First-principles data

GeSb2S2Te2 in R3m, Cl dopant on a Te site (ClTe) (6-fold site), 12.5% Cl substitution by vdW-DF-cx -> computed maximum gap around the Fermi energy 0.390 eV, computed energy separation between the highest filled and lowest empty states 0.000 eV
InGaS2 in P-6m2 by optB86b-vdW -> computed maximum gap around the Fermi energy 0.980 eV, computed energy separation between the highest filled and lowest empty states 0.980 eV
Mg5Zn2O7 in C2/m by revPBE -> computed maximum gap around the Fermi energy 3.093 eV, computed energy separation between the highest filled and lowest empty states 3.093 eV
brucite (H2MgO2) by r²SCAN -> computed maximum gap around the Fermi energy 5.272 eV, computed energy separation between the highest filled and lowest empty states 5.272 eV
CuAu-ordered AlGaN2 in P-4m2 by WC -> computed maximum gap around the Fermi energy 3.029 eV, computed energy separation between the highest filled and lowest empty states 3.029 eV
gamma-P3N5, Ge dopant on a P site (GeP) (4-fold site), sublattice concentration 1/12 by LDA -> computed maximum gap around the Fermi energy 2.439 eV, computed energy separation between the highest filled and lowest empty states 0.000 eV; vs experiment: P3N5 (amorphous): optical gap 5.1 eV (film, approximate value)
zinc sulfide ZnS in Cm, P dopant on a S site (PS) (site 4 of 5), sublattice concentration 1/15 by GGA-PBE -> computed maximum gap around the Fermi energy 1.761 eV, computed energy separation between the highest filled and lowest empty states 0.000 eV; vs experiment: undoped ZnS (F-43m): band gap 3.7 eV (295 K, optical transmission)
Hf4Ti2SiGeO16 in P-4m2, neutral Ti-on-Hf antisite (site 1 of 3), 24-atom cell by PW91 -> computed maximum gap around the Fermi energy 2.408 eV, computed energy separation between the highest filled and lowest empty states 2.408 eV
NaCl-type SrTe by HSE06@PBE -> computed maximum gap around the Fermi energy 2.512 eV, computed energy separation between the highest filled and lowest empty states 2.512 eV; vs experiment: smallest direct gap 3.6 eV (optical spectroscopy)
Mg4SnGeSi2N8 in P1, Ga dopant on a Si site (GaSi) (site 1 of 2), sublattice concentration 1/4 by PBEsol+D3 -> computed maximum gap around the Fermi energy 2.568 eV, computed energy separation between the highest filled and lowest empty states 0.000 eV
Al5PAs2Sb2 in P1, S dopant on an As site (SAs) (site 1 of 2), sublattice concentration 1/6 by HSE06 -> computed maximum gap around the Fermi energy 1.259 eV, computed energy separation between the highest filled and lowest empty states 0.000 eV, net magnetic moment of the simulation cell (spin only) 1 μB, maximum local spin moment 0.039 μB
indium gallium selenide InGa3Se4 in P3m1 by PBE+D3 -> computed maximum gap around the Fermi energy 0.592 eV, computed energy separation between the highest filled and lowest empty states 0.592 eV
WMoS2Se2 in P3m1, -1.5% biaxial strain in the (0001) plane by GFN1-xTB (tight binding) -> computed maximum gap around the Fermi energy 1.172 eV, computed energy separation between the highest filled and lowest empty states 1.172 eV; vs experiment: WMoS2Se2 (alloy, P63/mmc): optical gap 1.74 eV (nanostructure, UV-Vis absorbance)
Pb3S2Se in P-1, neutral Se-on-S antisite (site 3 of 3), 36-atom cell by r²SCAN -> computed maximum gap around the Fermi energy 0.654 eV, computed energy separation between the highest filled and lowest empty states 0.654 eV
InGa4N5 in I-4, neutral N vacancy (next to 3 Ga and 1 In), 30-atom cell by r²SCAN -> computed maximum gap around the Fermi energy 2.182 eV, computed energy separation between the highest filled and lowest empty states 0.000 eV; vs experiment: InGa4N5 (alloy, P63mc): band gap 2.58 eV (film, 51 nm, band-edge photoluminescence peak)
ScAu2InO4 in P-3m1, neutral O vacancy (next to 1 Au and 3 Sc), 32-atom cell by GGA-PBE -> computed maximum gap around the Fermi energy 0.532 eV, computed energy separation between the highest filled and lowest empty states 0.532 eV
GaIn6P7 in R3m, Ge substituting for In (site 2 of 6), 5.56% Ge by PBE+D3(BJ) -> computed maximum gap around the Fermi energy 0.386 eV, computed energy separation between the highest filled and lowest empty states 0.000 eV
K2H4PN in Pm by HSE06@PBE -> computed maximum gap around the Fermi energy 3.087 eV, computed energy separation between the highest filled and lowest empty states 3.087 eV
Al8P3As5 in Cm, neutral Al vacancy (VAl) (site 1 of 8), supercell size: 32 atoms by HSEsol (remark: doubtful: the moment doesn't fit the electron count, so bands are partly filled on this k-mesh) -> computed maximum gap around the Fermi energy 0.725 eV, computed energy separation between the highest filled and lowest empty states 0.000 eV, net magnetic moment of the simulation cell (spin only) 1.499 μB, maximum local spin moment 0.283 μB
spinel ZnIn2O4 in Fd-3m, neutral In vacancy, 28-atom cell by r²SCAN -> computed maximum gap around the Fermi energy 1.337 eV, computed energy separation between the highest filled and lowest empty states 0.000 eV
In5GaP2As4 in P1 by r²SCAN -> computed maximum gap around the Fermi energy 0.278 eV, computed energy separation between the highest filled and lowest empty states 0.278 eV
Cd3S2Te in P3m1, neutral Te vacancy, under -3% of biaxial strain in the (0001) plane (on the ordered crystal's own axes), 24-atom cell by PBEsol0 -> computed maximum gap around the Fermi energy 2.057 eV, computed energy separation between the highest filled and lowest empty states 2.057 eV
HgZnSeTe in P3m1 by LDA -> computed maximum gap around the Fermi energy 0.339 eV, computed energy separation between the highest filled and lowest empty states 0.000 eV
Pb7S6Se in C2/m, neutral S self-interstitial (S_i), supercell size: 28 atoms by GGA-PBEsol -> computed maximum gap around the Fermi energy 0.276 eV, computed energy separation between the highest filled and lowest empty states 0.276 eV